[Buckingham (force field)] titanium(IV) oxide-II in Pbcn, no. 60, (010) in-plane biaxial strain of +1.2%: V/N = 10.1 Å³ per atom [measured: unstrained TiO2 (P42/mnm): volume 10.38 Å³/atom (diffraction)]
[r2SCAN] Sn2WCrS8, sheet: calculated E_gap = 0.00 eV
[MACE-MPA-0+D3(BJ) (machine-learned potential)] InScAl2S6 in Cm, no. 8 (remark: without LO-TO splitting): highest Γ-point phonon frequency = 428 cm-1
[PET-OMAD-S (machine-learned potential)] AgZn2InSe4 in I-42m, no. 121: lowest optical-branch frequency at the BZ center (negative for an imaginary mode) = 48.49 cm-1
[r2SCAN] cubic barium metatitanate in Pm-3m, no. 221, +3% uniaxial deformation along [001]: calculated smallest direct gap = 2.370 eV [measured: unstrained BaTiO3 (Pm-3m): band gap 3.41 eV (thermal gap from high-temperature equilibrium conductivity (above 600 C), conductivity minimum vs PO2)]
[MACE-MPA-0 (machine-learned potential)] tetragonal WSi2 in I4/mmm, -0.8% biaxial strain in the (001) plane (remark: without LO-TO splitting): highest Γ-point phonon frequency = 414 cm-1 [measured: WSi2 (I4/mmm): highest zone-centre phonon 450 cm⁻¹ (film, Raman scattering)]
[PBEsol] GaAlP2 in Cm, +2.4% uniaxial strain along [010], other dimensions held: orientationally averaged effective hole mass (harmonic average) = 0.338 mₑ, E_strain = 5.462 meV atom⁻¹, longitudinal stress in uniaxial tension (+) or compression (−) = 3.530 GPa
[PBEsol] Ca5As3H in P63/mcm, +1% biaxial strain in the (0001) plane: orientationally averaged effective hole mass (harmonic average) = 0.182 mₑ, E_strain = 1.875 meV atom⁻¹, direction-averaged in-plane stress σ_ip (positive for tension) = 1.407 GPa